Computed values

SCAN gives B2 AlRu (remark: without LO-TO splitting) a maximum zone-center phonon frequency (no LO-TO splitting) of 338 cm-1.
SevenNet-0+D3(BJ) (machine-learned potential) gives cubic Cd₄SnSiO₈ (F4̄3m) (remark: without LO-TO splitting) a maximum zone-center phonon frequency (no LO-TO splitting) of 749 cm-1.
PET-OMAD-S (machine-learned potential) predicts that orthorhombic PbMgSSe (Pmm2) (remark: without LO-TO splitting) has a maximum zone-center phonon frequency (no LO-TO splitting) of 279 cm-1.
PBEsol gives cubic palladium monosilicide (PdSi) (Pm3̄m) (under an applied pressure of 1.5 GPa) (remark: without LO-TO splitting) a maximum zone-center phonon frequency (no LO-TO splitting) of 167 cm-1.
r2SCAN predicts that tetragonal RhIrAl₂ (P4/mmm) (remark: without LO-TO splitting) has a maximum zone-center phonon frequency (no LO-TO splitting) of 431 cm-1.
PBEsol predicts that orthorhombic ZrGe₂SiO₈ (Cmmm) (biaxially strained by +1.6% in the (001) plane, cell otherwise fixed) (remark: without LO-TO splitting) has a maximum zone-center phonon frequency (no LO-TO splitting) of 801 cm-1.
MACE-MPA-0 (machine-learned potential) predicts that cubic ScTiO₃ (Pm3̄m) (under an applied pressure of 4 GPa) (remark: without LO-TO splitting) has a maximum zone-center phonon frequency (no LO-TO splitting) of 710 cm-1.
GFN1-xTB (tight binding) gives aluminum arsenide (AlAs) (uniaxial strain ∥ [111]: -0.75%) (remark: without LO-TO splitting) a maximum zone-center phonon frequency (no LO-TO splitting) of 342 cm-1. As measured, unstrained AlAs (zinc blende, F-43m) has a highest zone-centre phonon of 363 cm⁻¹ (Raman).
Stillinger-Weber (force field) predicts that a 2D sheet of tungsten disulphide (WS₂) (uniaxial ΔL/L_0 = +1.6% along the in-plane direction orthogonal to a shortest lattice vector) (remark: without LO-TO splitting) has a maximum zone-center phonon frequency (no LO-TO splitting) of 486 cm-1.
Stillinger-Weber (force field) gives trigonal Cd₄Hg₂S₃Se₃ (P3m1) (remark: without LO-TO splitting) a maximum zone-center phonon frequency (no LO-TO splitting) of 362 cm-1.
PET-OMAD-S (machine-learned potential) predicts that hexagonal ZrCo₃B₂ (P6/mmm) (+2% [112̄0] uniaxial strain, lateral dimensions fixed) (remark: without LO-TO splitting) has a maximum zone-center phonon frequency (no LO-TO splitting) of 639 cm-1.
PBEsol predicts that cubic calcium tin oxide (CaSnO₃) (Pm3̄m) (with the lattice vectors of CaTiO₃) (remark: without LO-TO splitting) has a maximum zone-center phonon frequency (no LO-TO splitting) of 959 cm-1.
SevenNet-0 (machine-learned potential) predicts that hexagonal InNi₂Sb (P6̄m2) (remark: without LO-TO splitting) has a maximum zone-center phonon frequency (no LO-TO splitting) of 215 cm-1.
LDA predicts that RbF (Fm-3m) (+2% uniaxial strain along [110]) (remark: without LO-TO splitting) has a maximum zone-center phonon frequency (no LO-TO splitting) of 177 cm-1. Measurements on unstrained RbF (Fm-3m) find a highest zone-centre phonon of 156 cm⁻¹ (far-infrared reflection).
Stillinger-Weber (force field) predicts that zinc-blende ZnS (F4̄3m) (-0.5% (001) biaxial strain) (remark: without LO-TO splitting) has a maximum zone-center phonon frequency (no LO-TO splitting) of 475 cm-1. Measurements on unstrained ZnS (F-43m) find a highest zone-centre phonon of 277 cm⁻¹ (Raman scattering at room temperature).
PET-MAD-S 1.6 (machine-learned potential) predicts that trigonal Pb₂GeSTe₂ (P3m1) (remark: without LO-TO splitting) has a maximum zone-center phonon frequency (no LO-TO splitting) of 190 cm-1.
r2SCAN gives a 2D sheet of antimony triiodide (SbI₃) (in-plane ε_xx = ε_yy = -1.6%) (remark: without LO-TO splitting) a maximum zone-center phonon frequency (no LO-TO splitting) of 183 cm-1.
r2SCAN predicts that trigonal CaMg₂Bi₂ (P3̄m1) (-0.5% (0001) biaxial strain) (remark: without LO-TO splitting) has a maximum zone-center phonon frequency (no LO-TO splitting) of 241 cm-1.
PET-OMAD-S (machine-learned potential) predicts that K2NiF4-type strontium orthotitanate (remark: without LO-TO splitting) has a maximum zone-center phonon frequency (no LO-TO splitting) of 544 cm-1. As measured, it has a highest zone-centre phonon of 578 cm⁻¹ (powder, Raman).
MACE-MPA-0 (machine-learned potential) predicts that rhombohedral TaCrC₂ (R3̄m) (remark: without LO-TO splitting) has a maximum zone-center phonon frequency (no LO-TO splitting) of 600 cm-1.
PBEsol gives hexagonal ordered In₀.₂₅Ga₀.₇₅N (P6₃mc) (sheared by +3.38% between the [11̄00] and [0001] axes) (remark: without LO-TO splitting) a maximum zone-center phonon frequency (no LO-TO splitting) of 661 cm-1.
PET-OMat-S (machine-learned potential) gives orthorhombic PtAl₄ (Ccce) (remark: without LO-TO splitting) a maximum zone-center phonon frequency (no LO-TO splitting) of 339 cm-1.
MACE-MPA-0 (machine-learned potential) gives tetragonal HfGeSi₄P₈ (I4̄) (remark: without LO-TO splitting) a maximum zone-center phonon frequency (no LO-TO splitting) of 438 cm-1.
LDA gives hexagonal ordered Si₀.₅Ge₀.₅ (P6̄m2) (+1.6% (101̄0) biaxial strain) (remark: without LO-TO splitting) a maximum zone-center phonon frequency (no LO-TO splitting) of 483 cm-1. When Si0.5Ge0.5 (diamond-type random alloy, Fd-3m) is measured, the highest zone-centre phonon is 490 cm⁻¹ (film, 300 K, Raman scattering).
PBEsol gives tetragonal Sr₂TiSnO₆ (P4/mmm) (under an applied pressure of 6 GPa) (remark: without LO-TO splitting) a maximum zone-center phonon frequency (no LO-TO splitting) of 839 cm-1.
PBE predicts that tetragonal KLaZr₂O₆ (P4/mmm) (remark: without LO-TO splitting) has a maximum zone-center phonon frequency (no LO-TO splitting) of 733 cm-1.
Stillinger-Weber (force field) predicts that trigonal Hg₆S₂Se₃Te (P3m1) (remark: without LO-TO splitting) has a maximum zone-center phonon frequency (no LO-TO splitting) of 333 cm-1.
PET-OMat-S (machine-learned potential) predicts that hexagonal Mn₂PI (P6̄m2) (remark: not the ground state; without LO-TO splitting) has a maximum zone-center phonon frequency (no LO-TO splitting) of 269 cm-1.
PET-OMat-S (machine-learned potential) gives cubic titanium monoxide (remark: without LO-TO splitting) a maximum zone-center phonon frequency (no LO-TO splitting) of 462 cm-1.
PBEsol predicts that HfO2 (P42/nmc) (-1% uniaxial strain along [001]) (remark: without LO-TO splitting) has a maximum zone-center phonon frequency (no LO-TO splitting) of 672 cm-1. In the lab, unstrained HfO2 (monoclinic, P21/c) shows a highest zone-centre phonon of 774 cm⁻¹ (highest Raman-active mode, Raman spectroscopy).
PBEsol predicts that cubic Sc₃AlC (Pm3̄m) (with the lattice vectors of Ti₃AlC) (remark: without LO-TO splitting) has a maximum zone-center phonon frequency (no LO-TO splitting) of 598 cm-1.
PET-MAD-S 1.6 (machine-learned potential) gives dhcp aluminum (P6₃/mmc) (sheared by +2.25% between the [11̄00] and [112̄0] axes) (remark: without LO-TO splitting) a maximum zone-center phonon frequency (no LO-TO splitting) of 338 cm-1.